{"compound": "TaNb3C2N2", "space_group": "P-6m2", "system": "neutral niobium-site vacancy (next to 6 N), supercell of 32 atoms", "method": "hybrid DFT (HSE06)", "D(E) averaged from about 0.4 eV below to about 0.4 eV above E_F [states/eV per atom]": 0.301}
{"compound": "LiIrPb2O6", "space_group": "R3", "method": "DFT (r2SCAN)", "unit cell dimension a [Å]": 5.587, "length of lattice vector c [Å]": 13.95}
{"compound": "AuAlS2", "space_group": "P2/c", "system": "(110) surface, 9.4 Å film", "method": "r2SCAN+D4", "valence band maximum below the vacuum level [eV]": 6.00}
{"compound": "Ti2Pt3S5Se5", "space_group": "P3m1", "system": "neutral sulfur-site vacancy (site 3 of 5), relative to the pure elements, supercell of 45 atoms", "method": "r2SCAN+D3(BJ)", "ΔE_f [eV]": 2.19}
{"compound": "Rb2TcCl2I4", "space_group": "C2/m", "system": "(110) surface, 18.3 Å film", "method": "r2SCAN+SOC", "D(E) averaged from about 0.2 eV below to about 0.2 eV above E_F [states/eV per atom]": 1.208}
{"compound": "Sc3GaAl4N8", "space_group": "Cm", "method": "HISS", "calculated maximum gap around the Fermi energy [eV]": 5.283, "calculated E_LUMO − E_HOMO [eV]": 5.283}
{"compound": "2H-tungsten diselenide", "space_group": "P63/mmc", "system": "iron-on-tungsten substitution, 1 in every 8 substituted", "method": "PBEsol+DMFT", "maximum PM-phase persistent d-shell moment [Bohr magnetons]": 1.917, "largest instantaneous d-shell magnetic moment [Bohr magnetons]": 2.588}
{"compound": "Ta3W", "space_group": "R-3m", "system": "neutral tungsten-on-tantalum antisite defect, supercell of 32 atoms", "method": "DFT (r2SCAN)", "D(E) averaged from about 0.4 eV below to about 0.4 eV above E_F [states/eV per atom]": 1.012}
{"compound": "YB", "space_group": "R-3m", "system": "chlorine-on-boron substitution, 1 in every 14 substituted", "method": "HISS", "D(E) averaged from about 0.4 eV below to about 0.4 eV above E_F [states/eV per atom]": 0.422}
{"compound": "MgYAu2", "space_group": "P4/mmm", "system": "neutral gold-site vacancy, supercell of 32 atoms", "method": "WC", "D(E) averaged from about 0.4 eV below to about 0.4 eV above E_F [states/eV per atom]": 0.538}
{"compound": "MgLa2Ge2", "space_group": "P4/mbm", "system": "neutral germanium-site vacancy, relative to the pure elements, supercell of 30 atoms", "method": "DFT-PBEsol", "ΔE_f [eV]": 2.42}
{"compound": "Ta2IrGa3", "space_group": "P63/mmc", "method": "DFT-PBEsol", "D(E) averaged from about 0.4 eV below to about 0.4 eV above E_F [states/eV per atom]": 0.485}
{"compound": "Nb16CuPt", "space_group": "Cmmm", "method": "DFT-PBEsol", "D(E) averaged from about 0.4 eV below to about 0.4 eV above E_F [states/eV per atom]": 0.957, "Hill-averaged shear modulus G_H [GPa]": 57.59, "Hill-averaged Young's modulus [GPa]": 157.0, "highest Γ-point phonon frequency of the simulation cell [cm-1]": 238.4, "Nb8Pt–Nb8Cu mixing energy (Fmmm endmembers as reference) [meV per atom]": 0.832, "Poisson's ratio (Hill)": 0.363}
{"compound": "Y2Se3", "space_group": "Fddd", "system": "(001) surface, 12.1 Å film", "method": "HISS", "valence band maximum below the vacuum level [eV]": 6.11}
{"compound": "ScNbPd6", "space_group": "P4/mmm", "system": "neutral niobium-site vacancy, relative to the pure elements, supercell of 32 atoms", "method": "LAK", "remark": "doubtful: it includes the strain energy of another functional's geometry", "ΔE_f [eV]": 0.50}
{"compound": "zircon scandium vanadate", "system": "germanium-on-oxygen substitution, 1 in every 24 substituted", "method": "hybrid DFT (HSE06)", "calculated maximum gap around the Fermi energy [eV]": 1.565, "calculated E_LUMO − E_HOMO [eV]": 1.405, "net μ_spin per cell [Bohr magnetons]": 2, "largest atomic spin magnetic moment [Bohr magnetons]": 0.944, "lab value": "undoped ScVO4 (I41/amd): optical gap = 3.49 eV (77 K, lowest band of the luminescence excitation spectrum)"}